rhombohedral Cs4BeBi2 (R-3m)
functional: DFT-LDA
volume: 47.3 Å^3/atom

tetragonal Ta2Cr (P4/nmm)
functional: DFT (r2SCAN)
volume: 15.9 Å^3/atom

trigonal Cs3Bi2Br9 (P-3m1), ε_biax = +3% in the (0001) plane
functional: DFT (r2SCAN)
volume: 41.3 Å^3/atom
measured: unstrained Cs3Bi2Br9 (P-3m1): volume 38.79 Å³/atom (diffraction)

orthorhombic KNa2AuSe2 (Pnnm)
functional: r2SCAN50+SOC
volume: 26.7 Å^3/atom

tetragonal LaCoP (I41md)
functional: hybrid DFT (HSE06)
volume: 18.5 Å^3/atom

TaW2B6 (R-3m), -1.5% uniaxial strain along [11-20]
functional: HISS
volume: 8.7 Å^3/atom

tetragonal Mg2CuAlSe4 (I-42m), ε_biax = -3% in the (100) plane
functional: DFT (PBEsol)
volume: 23.1 Å^3/atom

rhombohedral MgZnSSe (R3m), ε_biax = +3% in the (10-10) plane
functional: DFT-LDA
volume: 22.8 Å^3/atom

hexagonal VB2
functional: DFT (r2SCAN)
volume: 7.8 Å^3/atom
measured: volume 7.82 Å³/atom (diffraction)

orthorhombic TaPt (Pmma)
functional: r2SCAN+D3(BJ)-ATM+SOC
volume: 16.1 Å^3/atom

rhombohedral Sn2Pb3S3Se2 (R-3m)
functional: PET-MAD-S 1.6 (machine-learned potential)
volume: 27.1 Å^3/atom

pyrochlore Lu2Ti2O7 (Fd-3m)
functional: DFT (r2SCAN)
volume: 11.4 Å^3/atom